Simulation summary

Q: What does DFT-r2SCAN give for a neutral tellurium monovacancy (VTe) in rhombohedral CsLaTe2 [R-3m] (28-atom cell)?
A: The mean outward NN displacement Δr around the defect is 0.146 Å and the max. displacement of host atoms is 0.146 Å.

Task: estimate the r2SCAN-L result for tetragonal NbNiGe [I4/mmm].
Answer: N(E) within ~0.2 eV of E_F 0.721 states/eV per atom

Q: What does mBEEF give for nickel replacing gold (NiAu) (next to 9 Au and 1 In) in tetragonal Au5In [P4/mmm] (1 in 20) (remark: doubtful: it includes the strain energy of another functional's geometry)?
A: The ΔE_sub is 0.41 eV.

Q: What does DFT-r2SCAN give for the (101) surface of tetragonal Co4CuAl5 [P4/mmm] (11.1 Å film)?
A: The magnetic moment is 0.29 Bohr magnetons per atom.

Q: What does DFT-PBEsol give for a neutral silicon monovacancy (VSi) (site 2 of 12) in triclinic ordered Sn0.0625Ge0.1875Si0.75 [P1] (48-atom cell) (remark: doubtful: the moment doesn't fit the electron count, so bands are partly filled on this k-mesh)?
A: The cell spin magnetic moment is 1.082 Bohr magnetons and the maximum local spin moment is 0.081 Bohr magnetons.

Task: estimate the DFT-PBEsol result for hafnium replacing gallium (HfGa) (site 2 of 2) in monoclinic Ga2S3 (1 in 12).
Answer: ΔE_sub -0.27 eV

Task: estimate the DFT (LDA) result for a neutral interstitial copper atom (Cu_{i}) in triclinic HfSnPt2S8 [P1] (24-atom cell, from the pure elements) (remark: doubtful: it includes the strain energy of another functional's geometry).
Answer: E_f 0.33 eV

Q: What does DD-r2SCANH give for Sn substituting for Ta in Ta2O5 [Cmmm] (25% Sn)?
A: The theoretical maximum gap around the Fermi energy is 3.259 eV, the theoretical energy gap between occupied and unoccupied states is 0.143 eV, the cell spin magnetic moment is 1 Bohr magnetons and the maximum local spin moment is 0.226 Bohr magnetons.
Measurements on undoped Ta2O5 (Amm2) find a band gap of 4.0 eV (powder, diffuse reflectance).

Task: estimate the DFT-HSE06 result for the (100) surface of tetragonal SrIrNiSb2 [P4/nmm] (13.6 Å film).
Answer: work function 4.07 eV

Q: What does N12 give for a neutral barium monovacancy (VBa) (next to 3 Br, 1 Pd and 2 Pt) in monoclinic Ba4PtPdBr2 [P2/m] (32-atom cell)?
A: The N(E) within ~0.4 eV of E_F is 0.506 states/eV per atom.

Task: estimate the HISS result for the (11-20) surface of BaRhTeO6 [P312] (7.8 Å film).
Answer: magnetic moment 0.11 Bohr magnetons per atom

Q: What does DFT-HSE06 give for the (110) surface of tetragonal ordered Ta0.375Nb0.625 [P4/mmm] (9.3 Å film) (remark: doubtful: it includes the strain energy of another functional's geometry)?
A: The surface energy per unit area is 2.36 J/m^2.

Task: estimate the DFT-r2SCAN result for Ga4AsPSb2 [P-1].
Answer: ρ 6.311 g cm⁻³, average nearest-neighbor distance 2.660 Å, mean P–neighbor distance (6 nearest neighbors) 2.567 Å and mean As–neighbor distance (6 nearest neighbors) 2.627 Å

Q: What does DFT-PBEsol give for the (100) surface of tetragonal Na2AgPO4 [I-42m] (12.1 Å film)?
A: The theoretical E_gap is 0.68 eV.

Q: What does DFT-r2SCAN give for bismuth replacing calcium (BiCa) in orthorhombic CaYCuSTe2 [Cmcm] (1 in 6)?
A: The ΔE_sub is 4.90 eV.

Task: estimate the DFT-r2SCAN result for P substituting for As (site 2 of 2) in La6GeAs3S2 [P-1] (1 in 9).
Answer: N(E) within ~0.4 eV of E_F 0.258 states/eV per atom

Q: What does GAM give for Cd2SnGeP3As [P1]?
A: The average electron effective mass is 0.05 mₑ.

Task: estimate the DFT-PBEsol result for Fe substituting for Zn (site 1 of 3) in Hg2Zn3Se5 [Cm] (1 in 9).
Answer: ΔE_sub 1.59 eV

Task: estimate the DFT-HSE06 result for a neutral scandium monovacancy (VSc) (site 1 of 4) in monoclinic Y3Sc4InN8 [Cm] (32-atom cell).
Answer: theoretical maximum gap around the Fermi energy 1.195 eV, theoretical energy gap between occupied and unoccupied states 0.000 eV and maximum local spin moment 0.481 Bohr magnetons

Q: What does r2SCAN+rVV10 give for the (110) surface of Ti5Ru4Rh [P4/mmm] (8.6 Å film)?
A: The work function is 4.64 eV.

Q: What does DFT-HSE06 give for a neutral silicon monovacancy (VSi) (site 2 of 3) in tetragonal Si7C [I-42m] (32-atom cell)?
A: The theoretical energy gap between occupied and unoccupied states is 0.109 eV.

Task: estimate the DFT-PBEsol result for TiMo8 [C2/m].
Answer: formation enthalpy -0.09 eV per atom

Q: What does DFT-HSE06 give for phosphorus replacing tellurium (PTe) in hexagonal Sc3As2Te [P6_3/mmc] (1 in 8)?
A: The N(E) within ~0.4 eV of E_F is 0.232 states/eV per atom.

Q: What does DFT-PBEsol give for the (110) surface of cubic ScZrZn2 [Fm-3m] (9.3 Å film)?
A: The surface energy per unit area is 1.63 J/m^2.

Task: estimate the DFT-PBEsol result for the (10-10) surface of Ca3Pd2Ga3Ge [P-62m] (6.3 Å film).
Answer: surface energy per unit area 1.02 J/m^2

Q: What does N12 give for a sheet of ZrS2 [R-3m] (2 layers)?
A: The EA is 5.18 eV.

Task: estimate the DFT-PBEsol result for rhombohedral LaIrAs2 [R-3m].
Answer: N(E) within ~0.4 eV of E_F 0.136 states/eV per atom

Q: What does DFT-HSE06 give for rutile MgF2 [P4_2/mnm]?
A: The average volume per atom is 11.0 A^3/atom.
When MgF2 (P42/mnm) is measured, the volume is 10.87 Å³/atom (diffraction).

Task: estimate the DFT-HSE06 result for the (100) surface of monoclinic ordered Hf0.4Zr0.6C [C2/m] (19.0 Å film) (remark: doubtful: it includes the strain energy of another functional's geometry).
Answer: surface energy per unit area 4.07 J/m^2

Q: What does DFT-r2SCAN give for the (001) surface of orthorhombic MgZrN2 [Pnma] (11.1 Å film)?
A: The EA is 1.76 eV.

Q: What does DFT-r2SCAN give for Bi substituting for Hg in HgZn3O4 [Pmn21] (1 in 4)?
A: The unit cell dimension a is 6.713 Å, the unit cell dimension b is 5.801 Å, the unit-cell parameter c is 5.442 Å, the avg. dopant–NN distance (4 neighbors) is 2.273 Å and the volume change per atom is 1.518 %.

Task: estimate the DFT-HSE06 result for carbon replacing oxygen (C_{O}) (site 1 of 2) in tetragonal Ta2VO6 [P4_2/mnm] (1 in 24) (remark: not the ground state).
Answer: cell spin magnetic moment 10 Bohr magnetons